{"formula": "GaTa4C2As", "sg": "P-6m2, #187", "case": "fixed Ta4SnC2As cell", "xc": "DFT (LDA)", "density of states within about 0.2 eV of the Fermi level [states/eV per atom]": 0.337}
{"formula": "AuPS2", "sg": "Cm, #8", "xc": "PET-MAD-S 1.6+D3(BJ) (machine-learned potential)", "remark": "without LO-TO splitting", "highest zone-center phonon frequency [cm-1]": 671}
{"formula": "SnPdPtMg", "sg": "F-43m, #216", "xc": "DFT-PBEsol", "lowest optical phonon at the zone centre (negative if imaginary) [cm⁻¹]": 86.08, "electron-phonon coupling constant λ": 0.744, "electrons' mean free path at 300 K [nm]": 6.876}
{"formula": "AlAu", "sg": "P-6m2, #187", "xc": "r²SCAN+rVV10", "calculated band gap [eV]": 0.00, "measured": "AlAu (monoclinic B31, P21/m): band gap 0 eV (metallic, no gap)"}
{"formula": "SnCaAg2S4", "sg": "I-42m, #121", "xc": "DFT-PBEsol", "remark": "doubtful", "hole mass (harmonic mean over directions) [m_e]": 0.709}
{"formula": "BTe", "sg": "Fmm2, #42", "xc": "HSE06+D3", "density [g/cm³]": 5.506, "mean distance to the nearest neighbour [Å]": 1.998, "lattice constant a [Å]": 3.528, "lattice constant b [Å]": 15.50, "lattice constant c [Å]": 6.106, "mean distance from the Te site to its 3 nearest neighbours [Å]": 2.286}
{"formula": "AlIn5N3P3", "sg": "P3m1, #156", "case": "under +3.6% shear between [0001] and [1-100]", "xc": "hybrid DFT (HSE06)", "density of states within about 0.4 eV of the Fermi level [states/eV per atom]": 0.038, "energy relative to the unstrained cell [meV/atom]": 2.687, "shear stress [GPa]": 1.238}
{"formula": "Zn2CdSe3", "sg": "Imm2, #44", "case": "under 1 GPa", "xc": "DFT (r2SCAN)", "volume [Å³/atom]": 24.2}
{"formula": "SC16 GaAs", "sg": "Pa-3, #205", "case": "+1% axial strain in the [001] direction", "xc": "GFN1-xTB (tight binding)", "remark": "without LO-TO splitting", "highest zone-center phonon frequency [cm-1]": 229, "measured": "unstrained GaAs (F-43m): highest zone-centre phonon 269.1 cm⁻¹ (polycrystal, 295 K, micro-Raman)"}
{"formula": "LaPtZnAl2", "sg": "I4mm", "xc": "DFT (r2SCAN)", "density [g/cm³]": 7.588, "mean distance to the nearest neighbour [Å]": 2.668, "lattice constant a [Å]": 4.260, "lattice constant c [Å]": 10.93, "mean distance from the La site to its 16 nearest neighbours [Å]": 3.372}
{"formula": "Sn2Mg2P3Sb", "sg": "C2, #5", "xc": "SevenNet-0 (machine-learned potential)", "formation energy [eV/atom]": -0.25}
{"formula": "TaNbRuCu", "sg": "P2/m", "xc": "MACE-MPA-0 (machine-learned potential)", "bulk modulus [GPa]": 179}